[r²SCAN] ordered AlSe0.5S0.5(100) slab (Pmn21), 11.2 Å thin film (remark: doubtful: it includes the strain energy of another functional's geometry): surface formation energy = 0.66 J/m²
[SCAN] SnGe5Si10 (P1) (remark: doubtful: it includes the strain energy of another functional's geometry): formation energy per atom = 0.06 eV per atom
[GGA-PBE] intermetallic CoCu3(001) slab (C2/c), 7.0 Å thin film: near-Fermi-level density of states (DOS, window half-width ≈ 0.2 eV) = 0.838 states/eV per atom, spin polarization near EF = -63.15 %, maximum local spin moment = 1.721 Bohr magnetons
[r2SCAN+D4] anti-CdCl2-type Cs2O(11-20) slab, 4.1 Å thin film: electron affinity (EA) = 0.90 eV [experiment: Cs2O (R-3m): electron affinity 0.6 eV (approximate)]
[PBE+D3(BJ)] MoSSe (P-6m2): calculated largest Eg near the Fermi energy = 0.649 eV, calculated E_LUMO − E_HOMO = 0.649 eV [experiment: MoSSe (P3m1): optical gap 1.78 eV (film, 1 layer, 0 K, photoluminescence of the neutral exciton)]
[r²SCAN] Ta2Nb2AsP3 (Cm), Hf substituting for Nb (site 1 of 2), 25% Hf: unit-cell edge length a = 12.06 Å, lattice parameter b = 3.376 Å, length of lattice vector c = 6.747 Å, average distance from the dopant site to its 6 nearest neighbors = 2.598 Å, atomic volume change ΔΩ/Ω0 = 1.425 %
[GGA-PBE] intermetallic AuLi3 (Fm-3m), platinum at the gold position, 1 out of 8: near-Fermi-level density of states (DOS, window half-width ≈ 0.4 eV) = 0.320 states/eV per atom
[GGA-PBEsol] molybdenum chromium carbide (MoCrC2) (P-3m1), (10-10) slab, 7.3 Å thin film (remark: doubtful): near-Fermi-level density of states (DOS, window half-width ≈ 0.2 eV) = 0.523 states/eV per atom
[GGA-PBEsol] Si7C (Cm): volume = 17.7 Å3/atom
[r2SCAN+D3(BJ)] Th2SiGeO8 (I-4m2): static εr = 13.1
[GGA-PBE] Ga5AlN6 (P31m), C substituting for N (site 1 of 3), 5.56% C: unit-cell edge length a = 5.550 Å, length of lattice vector c = 5.243 Å, average distance from the dopant site to its 4 nearest neighbors = 1.971 Å, atomic volume change ΔΩ/Ω0 = 0.746 %
[GGA-PBE] LaB2C2 (C2/m): near-Fermi-level density of states (DOS, window half-width ≈ 0.4 eV) = 0.190 states/eV per atom
[GGA-PBEsol] intermetallic FeCoNi (I4mm): volume = 10.6 Å3/atom
[GGA-PBE] Ge5Si2C (P3m1), neutral C-on-Si antisite (site 1 of 2), 32-atom cell: near-Fermi-level density of states (DOS, window half-width ≈ 0.4 eV) = 0.125 states/eV per atom
[r²SCAN] yttrium indium aluminum oxide (Y2InAlO6) (R3): average electron effective mass = 0.45 m_e
[GGA-PBEsol] intermetallic In6Sn (C2/m): unit-cell edge length a = 22.48 Å, lattice parameter b = 4.961 Å, length of lattice vector c = 3.244 Å, crystal density = 7.437 g/cm^3, average nearest-neighbor distance = 3.198 Å, β (conventional cell) = 94.52 °
[PET-OMat-S (machine-learned potential)] ordered Hf0.5Zr0.5As2 (Pmn21): formation energy per atom = -0.78 eV per atom
[LDA] CuBiSCl2 (Cmcm), neutral sulfur self-interstitial, 30-atom supercell, referenced to the pure elements: formation enthalpy = 1.03 eV
[GGA-PBEsol] YAl7N8 (Cmmm), C substituting for N (site 2 of 3), 6.25% C: unit-cell edge length a = 5.905 Å, lattice parameter b = 8.361 Å, length of lattice vector c = 5.974 Å, average distance from the dopant site to its 6 nearest neighbors = 2.136 Å, atomic volume change ΔΩ/Ω0 = 0.953 %
[MACE-MPA-0+D3(BJ) (machine-learned potential)] Zr3GeSi2N8 (Pm): highest Γ-point phonon frequency of the simulation cell = 765.1 1/cm
[GGA-PBE] dhcp Co, substitutional iron dopant (site 2 of 2), 2.78% Fe doping: near-Fermi-level density of states (DOS, window half-width ≈ 0.4 eV) = 1.022 states/eV per atom, spin polarization near EF = -64.45 %, net spin magnetisation per cell = 60 Bohr magnetons, maximum local spin moment = 2.594 Bohr magnetons
[HSE06@PBE] K4SeTe (R-3m), (11-20) surface, 11.1 Å film: electron affinity (EA) = 1.78 eV
[HSEsol] ordered Bi2S1.5Te1.5, 2D sheet: electron affinity (EA) = 4.90 eV
[r²SCAN] Li2SiO3 (Cmc21), (110) surface, 9.3 Å film: average nearest-neighbor distance = 1.695 Å, geometric slab thickness excluding atomic radii = 9.253 Å, closest atom–atom distance = 1.566 Å
[HSE06@PBE] layered hexagonal AlN(10-10) slab, 14.3 Å thin film: calculated bandgap = 2.85 eV [experiment: bulk AlN (phase not stated): band gap 6.2 eV (298 K, second group's measurement, ±0.1 eV, optical absorption)]
[GGA-PBEsol] Ni3Ga4 (C2/m), (001) surface, 13.7 Å film: surface formation energy = 1.34 J/m²
[HSE] Nb4S3Se4Te (Cm): calculated bandgap = 0.00 eV
[rev-vdW-DF2] tin platinum selenide (SnPtSe4) (P21/m), 2D sheet, 1 monolayer: formation energy per atom = -0.29 eV per atom
[PET-MAD-S 1.6+D3(BJ) (machine-learned potential)] Al2CS (P3m1): lowest q = 0 optical phonon frequency ν_opt (minus sign if imaginary) = 152.9 1/cm
[EAM (force field)] intermetallic Pt3Au (Pm-3m): ΔH_mix from the Fm-3m end members Pt and Au = 65.53 meV/atom
[r²SCAN] titanium ruthenium silicide (TiRuSi) (Pnma), (001) slab, 14.5 Å thin film (remark: doubtful: it includes the strain energy of another functional's geometry): surface formation energy = 2.63 J/m²
[LDA] Mg2Cd4ZnHgTe8 (Imm2) (remark: doubtful: it includes the strain energy of another functional's geometry): formation energy per atom = -0.42 eV per atom